| crystal | space group | case | measured | theory | result |
|---|---|---|---|---|---|
| K2FeS2O6 | C2/m | - | - | PBE+U | largest spin moment on one atom 3.760 μB |
| WMoSe4 | P-6m2 | +1.6% biaxial strain in the (0001) plane, other dimensions held | unstrained WMoSe4 (alloy, P63/mmc): smallest direct gap = 1.56 eV (optical absorption at room temperature) | PBEsol | calculated smallest direct gap 1.184 eV |
| GaAl$_2$Sb$_3$ | Cm | - | - | PBEsol | density 4.653 g/cm³; mean distance to the nearest neighbour 2.657 Å; lattice constant a 7.532 Å; lattice constant b 13.05 Å; lattice constant c 7.533 Å; β of the conventional cell 109.4 ° |
| GeC | Cm | - | - | PBE | density of states within about 0.2 eV of the Fermi level 0.153 states/eV per atom |
| HfO$_2$ | - | 2D slab | - | MACE-MPA-0 (machine-learned potential) | mean in-plane Young's modulus of the sheet 132.3 N/m |
| PbZnSnSe4 | I-4 | +1% uniaxial strain along [001] | - | PBEsol | volume 31 Å³/atom |
| K$_2$PtSeS | Pmmm | -2.4% biaxial strain in the (001) plane | - | PBE0@PBE | calculated smallest direct gap 3.353 eV |
| ZrSe3 | P21/m | +1% uniaxial strain along [010] | unstrained ZrSe3 (P21/m): volume = 23.74 Å³/atom (diffraction) | r2SCAN+D3(BJ) | volume 24 Å³/atom |
| Cs$_2$LiCr$_3$F$_{12}$ | R$\bar{3}$m | - | - | PBE+U | largest spin moment on one atom 2.900 μB |
| ordered Hf$_{0.25}$Zr$_{0.75}$O$_2$ | Pmmm | - | - | PBE | volume 13 Å³/atom |
| wurtzite CdS | - | - | volume = 25.12 Å³/atom (diffraction) | WC | volume 25 Å³/atom |
| Hf5CrN6 | P4/mmm | - | - | MACE-MPA-0 (machine-learned potential) | lowest optical phonon at the zone centre (negative if imaginary) 55.76 cm⁻¹ |
| B2 NiAl | Pm$\bar{3}$m | - | - | LDA | density of states within about 0.2 eV of the Fermi level 0.424 states/eV per atom; mean Fermi velocity 6.941 10⁵ m/s |
| cubic Ag$_2$O | - | +2.4% shear strain between [001] and [110] | - | PBE | energy relative to the unstrained cell 0.041 meV/atom; shear stress -0.002 GPa |
| ScAgS$_2$ | R3m | +4.5% shear strain between [0001] and [11-20] | - | PBEsol | mean distance to the nearest neighbour 2.482 Å; shortest distance from Sc to its first shell of neighbours 2.525 Å; longest distance from Sc to its first shell of neighbours 2.623 Å |
| tetragonal BaNi$_2$As$_2$ | I4/mmm | - | - | PBE | density of states within about 0.2 eV of the Fermi level 0.768 states/eV per atom |